Simulation summary

Calculations on a Ru dopant on a Bi site (Ru_Bi) (site 2 of 2) in BiTaO4 (P-1, triclinic) (substitution level 1/4) with DFT (LDA) (remark: doubtful) yield a computed widest gap near the Fermi level of 1.191 eV. In experiments on undoped BiTaO4 (P-1), the band gap is 3.06 eV (powder, UV-vis diffuse reflectance). With DFT-HSE06, we obtain for beta-TaNO (P21/c) a computed widest gap near the Fermi level of 3.103 eV and a computed gap between filled and empty levels of 3.103 eV. Experiment gives TaNO (P21/c) a band gap of 2.5 eV (approximate value). With DFT-HSE06, we obtain for Na2CdSnBr6 (R3) a computed widest gap near the Fermi level of 2.991 eV and a computed gap between filled and empty levels of 2.991 eV. Calculations on a Bi dopant on a Sn site (Bi_Sn) in SnS2 (I-42d, tetragonal) (substitution level 1/10) with evGW@r²SCAN (remark: doubtful) yield a computed widest gap near the Fermi level of 1.552 eV. When SnS2 (P-3m1) is measured, the band gap is 2.22 eV (single crystal, n-type, grown by chlorine vapor transport). Calculations on a neutral Ga-on-Al antisite (site 2 of 4) in Ga3Al5As8 (Pmm2) (64-atom cell) with vdW-DF2 yield a computed widest gap near the Fermi level of 1.051 eV and a computed gap between filled and empty levels of 1.051 eV. With DD-r²SCANH, we obtain for a Pd dopant on an Al site (Pd_Al) in cubic AlN (F-43m, cubic) (substitution level 1/27) (remark: doubtful) a computed widest gap near the Fermi level of 2.622 eV. Experimentally, undoped AlN (zinc blende, F-43m) has a band gap of 5.34 eV (indirect). Calculations on Sn substituting for P in In2Al2PAs3 (P-4m2) (1 in 4) with DFT-r2SCAN (remark: doubtful) yield a computed widest gap near the Fermi level of 0.674 eV. With HLE16, we obtain for a sheet of VSe2 a computed widest gap near the Fermi level of 0.205 eV and a computed gap between filled and empty levels of 0.205 eV. With DFT-HSE06, we obtain for Zn3PBrI2 (Pm, monoclinic) a computed widest gap near the Fermi level of 2.720 eV and a computed gap between filled and empty levels of 2.720 eV. Calculations on In4Ga4As3Sb5 (Cm, monoclinic) with DFT-HSE06 yield a computed widest gap near the Fermi level of 0.320 eV and a computed gap between filled and empty levels of 0.320 eV. Calculations on Bi substituting for Ga in Ga2Se2Te (I41md) (1 in 16) with DD-PBE0 yield a computed widest gap near the Fermi level of 2.273 eV and a computed gap between filled and empty levels of 2.273 eV. Calculations on a neutral Ag-on-Al antisite defect (Ag_Al) in LiAgAl2Se4 (I-42m, tetragonal) (40 atoms per supercell) with DFT-HSE06 yield a computed widest gap near the Fermi level of 2.413 eV and a computed gap between filled and empty levels of 0.000 eV. Calculations on Sn3GeSi6 (Cm) with DFT-HSE06 yield a computed widest gap near the Fermi level of 0.414 eV and a computed gap between filled and empty levels of 0.414 eV. With DFT-r2SCAN, we obtain for a Zn dopant on a Mg site (Zn_Mg) in KMgAgSe2 (C2/m, monoclinic) (substitution level 1/6) a computed widest gap near the Fermi level of 2.125 eV and a computed gap between filled and empty levels of 2.125 eV. With DFT-HSE06, we obtain for a vanadium dopant on an Ag site in 3R-AgGaO2 (substitution level 1/7) (remark: doubtful) a computed widest gap near the Fermi level of 0.562 eV. As measured, undoped AgGaO2 (α, delafossite, R-3m) has a band gap of 2.38 eV. Calculations on Sr3ScRhO6 (R-3c) with DFT-HSE06 yield a computed widest gap near the Fermi level of 4.251 eV and a computed gap between filled and empty levels of 4.251 eV. Calculations on As substituting for P in Li5PS (P4/mmm) (1 in 8) with DFT-PBEsol yield a computed widest gap near the Fermi level of 1.356 eV and a computed gap between filled and empty levels of 1.356 eV. Calculations on a Sb dopant on a Si site (Sb_Si) in CaSiN2 (I-42d, tetragonal) (substitution level 1/16) with DFT-HSE06 yield a computed widest gap near the Fermi level of 3.141 eV, a computed gap between filled and empty levels of 1.014 eV, a net spin moment of the cell of 1 μB and a largest spin moment on one atom of 0.125 μB. In the lab, undoped CaSiN2 (Pbca) shows an optical gap of 4.5 eV (at an unstated temperature, by diffuse reflectance). Calculations on a Sn dopant on a Se site (Sn_Se) (site 1 of 3) in wurtzite-stannite MgCu2SiSe4 (6.25% Sn substitution) with DFT-PBEsol yield a computed widest gap near the Fermi level of 0.257 eV and a computed gap between filled and empty levels of 0.257 eV. Calculations on a Si dopant on a B site (Si_B) (site 2 of 2) in Al5B2N7 (R3m, rhombohedral) (25% Si substitution) with DFT-HSE06 yield a computed widest gap near the Fermi level of 1.330 eV and a computed gap between filled and empty levels of 0.000 eV. With DFT-r2SCAN, we obtain for a F dopant on an O site (F_O) (4-fold site) in Na4MoN2O2 (P-1, triclinic) (substitution level 1/8) (remark: doubtful) a computed widest gap near the Fermi level of 1.255 eV. With DSH, we obtain for a neutral O vacancy defect (Vac_O) (site 2 of 3) in Mg4Zn3O7 (R3, rhombohedral) (28 atoms per supercell) a computed widest gap near the Fermi level of 4.643 eV and a computed gap between filled and empty levels of 4.643 eV. With r²SCAN+rVV10, we obtain for an O dopant on a N site (O_N) (site 1 of 4) in In3Ga2AlN6 (R3, rhombohedral) (8.33% O substitution) a computed widest gap near the Fermi level of 0.499 eV and a computed gap between filled and empty levels of 0.000 eV. Calculations on an Ag dopant on a Ca site (Ag_Ca) (8-fold site) in Ca4IrO6 (R-3c, rhombohedral) (substitution level 1/16) with DFT-HSE06 yield a computed widest gap near the Fermi level of 2.109 eV, a computed gap between filled and empty levels of 0.066 eV, a net spin moment of the cell of 5 μB and a largest spin moment on one atom of 0.761 μB. Calculations on a neutral O vacancy defect (Vac_O) in MnC6N6H8O2 (C2/m, monoclinic) (46 atoms per supercell) with sX-LDA yield a computed widest gap near the Fermi level of 5.313 eV, a computed gap between filled and empty levels of 5.313 eV, a net spin moment of the cell of 10 μB and a largest spin moment on one atom of 4.688 μB. Calculations on a Zr dopant on a Zn site (Zr_Zn) in ilmenite ZnSnO3 (substitution level 1/8) with r²SCAN0 yield a computed widest gap near the Fermi level of 2.457 eV and a computed gap between filled and empty levels of 2.418 eV. In the lab, undoped ZnSnO3 (R-3) shows an optical gap of 3.7 eV (at an unstated temperature, by optical absorption). Calculations on a Cu dopant on an In site (Cu_In) in monoclinic In2Ge2O7 (substitution level 1/6) with DFT-HSE06 yield a computed widest gap near the Fermi level of 2.485 eV, a computed gap between filled and empty levels of 2.485 eV, a net spin moment of the cell of 2 μB and a largest spin moment on one atom of 1.132 μB. Measurements on undoped In2Ge2O7 (C2/m) find a band gap of 4.43 eV. With HISS, we obtain for Y3Sc5N8 (C2/m, monoclinic) a computed widest gap near the Fermi level of 1.518 eV and a computed gap between filled and empty levels of 1.518 eV. Calculations on MgGa2Te4 (I-4, tetragonal) with DFT-HSE06 yield a computed widest gap near the Fermi level of 2.211 eV and a computed gap between filled and empty levels of 2.211 eV. With DFT-r2SCAN, we obtain for a neutral Se interstitial (Se_i) in ZnIn3AsSe4 (P1, triclinic) (36 atoms per supercell) a computed widest gap near the Fermi level of 0.998 eV and a computed gap between filled and empty levels of 0.998 eV. Calculations on a neutral Cu vacancy defect (Vac_Cu) in MgPdCuO4 (Imma, orthorhombic) (28 atoms per supercell) with HISS yield a computed widest gap near the Fermi level of 1.653 eV, a computed gap between filled and empty levels of 1.653 eV, a net spin moment of the cell of 1 μB and a largest spin moment on one atom of 0.807 μB. Calculations on a Si dopant on an As site (Si_As) in AlB2PAs2 (Imm2, orthorhombic) (substitution level 1/18) with DFT-HSE06 yield a computed widest gap near the Fermi level of 1.034 eV and a computed gap between filled and empty levels of 0.000 eV.